Formula & Symmetry & Case & Method & Remark & Highest-frequency Γ mode without LO–TO splitting [cm⁻¹] & lab value \\
\hline
tetragonal BaPb2SnTe4 & P4/mmm & - & hybrid DFT (HSE06) & without LO-TO splitting & 139 & - \\
tetragonal TiPt3 & I4/mmm & - & MACE-MPA-0 (machine-learned potential) & without LO-TO splitting & 182 & - \\
rhombohedral ordered In0.2Ga0.6Al0.2N & R3m & - & hybrid DFT (HSE06) & without LO-TO splitting & 796 & - \\
orthorhombic tin disulfide (SnS2) & Pna21 & - & DFT (r2SCAN) & without LO-TO splitting & 373 & SnS2 (P-3m1): highest zone-centre phonon 339 cm⁻¹ (single crystal, room-temperature far-infrared reflectivity) \\
cubic YScF6 & Fm-3m & - & r2SCAN+D3(BJ)-ATM & without LO-TO splitting & 622 & - \\
cubic Al3Y & Pm-3m & using the Mg3Y cell parameters & PET-MAD-S 1.6 (machine-learned potential) & without LO-TO splitting & 178 & - \\
hexagonal ordered Fr3SeI0.5Br0.5 & P-6m2 & - & DFT (r2SCAN) & without LO-TO splitting & 140 & - \\
D1a MoNi4 & - & -1.5% isotropic strain within the (001) plane & DFT (r2SCAN) & without LO-TO splitting & 273 & - \\
Y2Cl2I3Br & P1 & - & rVV10 & without LO-TO splitting & 249 & - \\
zinc-blende GaN & F-43m & - & DFT (r2SCAN) & without LO-TO splitting & 551 & highest zone-centre phonon 552 cm⁻¹ \\
tetragonal ordered GaAs0.25P0.25Sb0.5 & I-4 & under uniaxial strain of +1.5% in the [100] direction, other dimensions fixed & DFT (PBEsol) & without LO-TO splitting & 332 & - \\
orthorhombic silica (SiO2) & Ibam & -1.2% isotropic strain within the (010) plane & DFT (r2SCAN) & without LO-TO splitting & 1237 & unstrained SiO2 (P42/mnm): highest zone-centre phonon 966.2 cm⁻¹ (Raman) \\
trigonal WTi5C4Si2 & P3m1 & - & SevenNet-l3i5 (machine-learned potential) & without LO-TO splitting & 634 & - \\
orthorhombic Ca2GeSe4 & Ama2 & using the Sr2GeSe4 cell parameters & DFT (r2SCAN) & without LO-TO splitting & 284 & - \\
trigonal ordered Sn0.25Si0.75 & P-3m1 & P = 3 GPa & DFT (r2SCAN) & without LO-TO splitting & 500 & - \\
rhombohedral AgTaCl6 & R-3 & (0001)-plane biaxial strain: +1.5%, cell clamped out of plane & PET-OMAD-S+D3(BJ) (machine-learned potential) & without LO-TO splitting & 370 & - \\
tetragonal SrCa2Au3 & P4/mmm & - & DFT (PBEsol) & without LO-TO splitting & 200 & - \\
tetragonal K2GeF2Cl4 & I4/mmm & - & DFT (r2SCAN) & without LO-TO splitting & 621 & - \\
cubic HfNiCuIn & F-43m & -3% isotropic strain within the (001) plane & PET-OMat-S (machine-learned potential) & without LO-TO splitting & 188 & - \\
cubic Zn2Ge & Fm-3m & using the Zn2Si cell parameters & WC & without LO-TO splitting & 193 & - \\
tetragonal Cr4Ru & I4/m & (001)-plane biaxial strain: +2%, cell clamped out of plane & DFT (r2SCAN) & without LO-TO splitting & 289 & - \\
orthorhombic ZrInSn & Cmcm & - & DFT (PBEsol) & without LO-TO splitting & 212 & - \\
rhombohedral cesium hexafluoroiodate(V) (CsIF6) & R-3 & - & PET-MAD-S 1.6 (machine-learned potential) & without LO-TO splitting & 569 & - \\
monoclinic InGa5Se5S & Cm & P = 3 GPa & rVV10 & without LO-TO splitting & 318 & - \\
orthorhombic ordered Hf0.5Ti0.5Ge2 & Amm2 & - & DFT (r2SCAN) & without LO-TO splitting & 258 & - \\
triclinic CaGe2O5 & P-1 & +2% isotropic strain within the (100) plane & PET-OMat-S (machine-learned potential) & without LO-TO splitting & 774 & - \\
rhombohedral Mo2Ru4AgAl & R-3m & uniaxial strain ε = -2.4% along [0001] & PET-OMat-S (machine-learned potential) & without LO-TO splitting & 379 & - \\
Sn7STe6 & R-3m & - & DFT (PBEsol) & without LO-TO splitting & 184 & - \\
monoclinic La2Rh2Ag & P2/m & (001)-plane biaxial strain: +2.4%, cell clamped out of plane & PET-MAD-S 1.6 (machine-learned potential) & without LO-TO splitting & 156 & - \\
ZrTe2S6 & C2/m & -3% biaxial strain in the (001) plane & rVV10 & without LO-TO splitting & 304 & - \\
monoclinic PbCdBr2I2 & C2/m & sheared by +3.38% between the [010] and [001] axes & r2SCAN+D3(BJ) & without LO-TO splitting & 136 & - \\
monoclinic sodium metaborate (NaBO2) & C2/c & - & r2SCAN+D3(BJ) & without LO-TO splitting & 1265 & - \\